DFT results

ZrTi₆N₇ (space group C2/m) by GFN1-xTB (tight binding) → modulus of rigidity (Hill average) 112.5 GPa, polycrystalline Young's modulus (Hill) 290.1 GPa
SnFCl (space group P4/nmm) by AM05 → modulus of rigidity (Hill average) 20.40 GPa, polycrystalline Young's modulus (Hill) 54.37 GPa, single-crystal elastic constant C11 88.65 GPa, single-crystal elastic constant C12 48.18 GPa, single-crystal elastic constant C13 40.82 GPa
FePt₂Au (space group P4/mmm) by MACE-MPA-0 (machine-learned potential) (remark: not the ground state) → modulus of rigidity (Hill average) 69.61 GPa, polycrystalline Young's modulus (Hill) 187.3 GPa, single-crystal elastic constant C11 262.8 GPa, single-crystal elastic constant C12 169.4 GPa, single-crystal elastic constant C13 169.1 GPa, single-crystal elastic constant C33 281.6 GPa
Ca3HgCu2O6 (space group P2/m) by SevenNet-0 (machine-learned potential) → modulus of rigidity (Hill average) 41.92 GPa, polycrystalline Young's modulus (Hill) 110.8 GPa
InGa₂As₂Sb (space group Imm2) by GGA-PBEsol → modulus of rigidity (Hill average) 31.59 GPa, polycrystalline Young's modulus (Hill) 80.03 GPa, νH 0.267, empirically estimated Vickers hardness 4.770 GPa, aggregate compressional wave velocity VP 4.238 km s⁻¹, polycrystalline transverse sound velocity 2.390 km s⁻¹
Hf₃S₄Se₂ (space group P3m1) by PET-MAD-S 1.6+D3(BJ) (machine-learned potential) → modulus of rigidity (Hill average) 19.36 GPa, polycrystalline Young's modulus (Hill) 48.35 GPa, relative energy vs. the P3̄m1 ordering with 17% heteroatomic pairs -0.681 meV atom⁻¹
ordered Ga₀.₅Al₀.₅As₀.₅Sb₀.₅ (space group Pmm2), constrained to the GaAlPSb lattice by GGA-PBEsol → modulus of rigidity (Hill average) 34.88 GPa, polycrystalline Young's modulus (Hill) 91.07 GPa
TiWMoC₂ (space group R3m) by PET-OMat-S (machine-learned potential) → modulus of rigidity (Hill average) 117.4 GPa, polycrystalline Young's modulus (Hill) 301.3 GPa, single-crystal elastic constant C11 400.1 GPa, single-crystal elastic constant C12 101.7 GPa, single-crystal elastic constant C13 176.7 GPa, single-crystal elastic constant C33 384.7 GPa
Au₃Ag₃Sn₂ (space group Pmm2) by MACE-MPA-0 (machine-learned potential) → modulus of rigidity (Hill average) 12.84 GPa, polycrystalline Young's modulus (Hill) 36.47 GPa, νH 0.420, aggregate compressional wave velocity VP 2.755 km s⁻¹, polycrystalline transverse sound velocity 1.025 km s⁻¹, ΘD (elastic) 128.6 K
LiNbO3-type magnesium metasilicate by MACE-MPA-0 (machine-learned potential) → modulus of rigidity (Hill average) 133.8 GPa, polycrystalline Young's modulus (Hill) 332.7 GPa, single-crystal elastic constant C11 447.0 GPa, single-crystal elastic constant C12 151.6 GPa, single-crystal elastic constant C13 99.81 GPa, single-crystal elastic constant C33 367.6 GPa; vs measured: MgSiO3 (enstatite, orthorhombic pyroxene): shear modulus 75.7 GPa (298 K, isotropic average); MgSiO3 (phase not stated): Young's modulus 90 GPa (ceramic)
rock-salt aluminum nitride by r²SCAN → modulus of rigidity (Hill average) 234.4 GPa, polycrystalline Young's modulus (Hill) 547.1 GPa, νH 0.167, aggregate compressional wave velocity VP 11.94 km s⁻¹, polycrystalline transverse sound velocity 7.550 km s⁻¹; vs measured: AlN (P63mc): shear modulus 137 GPa (ceramic, 298 K), Young's modulus 330 GPa (commercial ceramic), Poisson's ratio 0.25 (ceramic, 298 K); AlN (wurtzite, P63mc): longitudinal speed of sound 10.127 km/s, transverse speed of sound 6333 m/s
ordered GaAs₀.₇₅P₀.₂₅ (space group P4̄3m) by PBE+D3(BJ) → modulus of rigidity (Hill average) 45.88 GPa, polycrystalline Young's modulus (Hill) 113.2 GPa, single-crystal elastic constant C11 112.5 GPa, single-crystal elastic constant C12 49.82 GPa, single-crystal elastic constant C44 59.20 GPa
ZrNb₄AlN₆ (space group P3m1) by PET-OMat-S (machine-learned potential) → modulus of rigidity (Hill average) 112.7 GPa, polycrystalline Young's modulus (Hill) 295.9 GPa, single-crystal elastic constant C11 381.1 GPa, single-crystal elastic constant C12 171.8 GPa, single-crystal elastic constant C13 219.1 GPa, single-crystal elastic constant C33 397.0 GPa
ordered Mg₀.₅Cd₀.₅Se (space group P3m1) by GGA-PBEsol → modulus of rigidity (Hill average) 13.94 GPa, polycrystalline Young's modulus (Hill) 38.33 GPa, single-crystal elastic constant C11 71.02 GPa, single-crystal elastic constant C12 44.47 GPa, single-crystal elastic constant C13 37.79 GPa
InGa3AlN5 (space group R3m) by GFN1-xTB (tight binding) → modulus of rigidity (Hill average) 45.99 GPa, polycrystalline Young's modulus (Hill) 118.5 GPa, νH 0.289, empirically estimated Vickers hardness 6.944 GPa, aggregate compressional wave velocity VP 5.495 km s⁻¹, polycrystalline transverse sound velocity 2.994 km s⁻¹
antimony(III) telluride (space group R3̄m) by LDA → modulus of rigidity (Hill average) 28.04 GPa, polycrystalline Young's modulus (Hill) 70.04 GPa, single-crystal elastic constant C11 88.43 GPa, single-crystal elastic constant C12 23.30 GPa, single-crystal elastic constant C13 33.85 GPa, single-crystal elastic constant C33 61.81 GPa; vs measured: shear modulus 18 GPa (polycrystal, 300 K, resonant ultrasound), Young's modulus 45 GPa (polycrystal, 300 K, resonant ultrasound)
Cd₂ZnS₃ (space group P3m1) by GGA-PBEsol → modulus of rigidity (Hill average) 20.71 GPa, polycrystalline Young's modulus (Hill) 56.18 GPa, single-crystal elastic constant C11 95.35 GPa, single-crystal elastic constant C12 48.60 GPa, single-crystal elastic constant C13 46.33 GPa
ordered Al₀.₂₅Sc₀.₅In₀.₂₅N (space group I4/mmm) by MACE-MPA-0 (machine-learned potential) → modulus of rigidity (Hill average) 129.9 GPa, polycrystalline Young's modulus (Hill) 321.1 GPa, single-crystal elastic constant C11 337.8 GPa, single-crystal elastic constant C12 128.4 GPa, single-crystal elastic constant C13 135.0 GPa, single-crystal elastic constant C33 352.2 GPa
BaNaAl₈ (space group Cmmm) by PET-OMAD-S (machine-learned potential) → modulus of rigidity (Hill average) 25.09 GPa, polycrystalline Young's modulus (Hill) 64.20 GPa, νH 0.279, aggregate compressional wave velocity VP 5.382 km s⁻¹, polycrystalline transverse sound velocity 2.979 km s⁻¹, ΘD (elastic) 352.1 K
Ru₂CoNiAl₄ (space group R3̄m) by PET-OMat-S (machine-learned potential) → modulus of rigidity (Hill average) 107.7 GPa, polycrystalline Young's modulus (Hill) 270.5 GPa, single-crystal elastic constant C11 334.6 GPa, single-crystal elastic constant C12 114.5 GPa, single-crystal elastic constant C13 105.0 GPa, single-crystal elastic constant C33 345.1 GPa
gallium arsenide (space group R3̄m) by CHGNet 0.3.0 (machine-learned potential) → modulus of rigidity (Hill average) 7.33 GPa, polycrystalline Young's modulus (Hill) 20.92 GPa, single-crystal elastic constant C11 77.44 GPa, single-crystal elastic constant C12 45.43 GPa, single-crystal elastic constant C13 34.38 GPa, single-crystal elastic constant C33 55.51 GPa; vs measured: GaAs (F-43m): shear modulus 46.6 GPa, Young's modulus 117 GPa
ordered Sn₀.₂₅Si₀.₂₅Ge₀.₅ (space group Pmm2) by GGA-PBEsol → modulus of rigidity (Hill average) 40.48 GPa, polycrystalline Young's modulus (Hill) 100.2 GPa, νH 0.237, empirically estimated Vickers hardness 6.112 GPa, aggregate compressional wave velocity VP 4.903 km s⁻¹, polycrystalline transverse sound velocity 2.877 km s⁻¹
wurtzite Si₀.₅Ge₀.₅ (space group P6₃mc) by GGA-PBEsol → modulus of rigidity (Hill average) 56.71 GPa, polycrystalline Young's modulus (Hill) 138.0 GPa, E − E(P3m1) 9.89 meV atom⁻¹
BiSbSTe2 (space group R3m) by PET-OMat-S+D3(BJ) (machine-learned potential) → modulus of rigidity (Hill average) 16.81 GPa, polycrystalline Young's modulus (Hill) 44.09 GPa, single-crystal elastic constant C11 66.95 GPa, single-crystal elastic constant C12 27.84 GPa, single-crystal elastic constant C13 28.97 GPa, single-crystal elastic constant C33 49.13 GPa